DFT results

r2SCAN+rVV10 predicts that rutile CoF2 has a density of 4.70 g/cm³, an energy above competing phases of -224 meV/atom and a cohesive energy of 4.51 eV/atom. As measured, it has a density of 4.592 g/cm³ (rutile, 298 K, X-ray density) and a cohesive energy of 4.37 eV per atom (heats of formation).
r2SCAN+U gives magnesium cobalt manganese oxide (Mg2CoMn3O6) [No. 12] a density of 5.00 g/cm³ and an energy above competing phases of 23 meV/atom.
r2SCAN+rVV10 gives cesium actinium selenide (Cs2AcSe2) [No. 166] a formation energy of -1.66 eV/atom.
r2SCAN predicts that Rb2HgMnCl6 [Fm-3m] has a net magnetic moment of 0.00 μB/atom.
r2SCAN predicts that Cu3Ge4ReO12 [No. 148] has a density of 7.33 g/cm³, an energy above competing phases of 241 meV/atom and a cohesive energy of 4.72 eV/atom.
PBE predicts that manganese cobalt carbide (MnCo3C) [No. 221] has a largest atomic moment of 3.71 μB, a magnetisation of 1.39 T, a size of the spin polarisation at Fermi level of 15 % and a lead of parallel spins over the best other order of 47 meV per magnetic atom.
r2SCAN predicts that CdSeO3 [No. 62] (gap: HSE06, wavelength: 589, thickness: 500) has a calculated Kane energy of the transition across the least direct gap of 0.04 eV.
r2SCAN+D3 predicts that Hg3Te2I2 [Imma] has a volume of 36.5 Å³/atom. In the lab, Hg3Te2I2 (C2/c) shows a volume of 34.77 Å³/atom (diffraction).
HSE06 gives potassium lanthanum telluride (KLaTe2) [No. 166] a calculated least direct gap of 2.85 eV, a density of 4.58 g/cm³ and an energy above competing phases of -113 meV/atom.
r2SCAN predicts that La2Cr2O3Se2 [I4/mmm] has a volume of 17.5 Å³/atom.
r2SCAN+U predicts that calcium chromium tungsten oxide (Ca2CrWO6) [No. 2] has a net magnetic moment of 0.00 μB/atom.
r2SCAN+U gives iron chromium vanadium oxide (FeCrVO7) [No. 9] a largest atomic moment of 3.94 μB, a magnetisation of 0.00 T and a lead of parallel spins over the best other order of -4 meV per magnetic atom.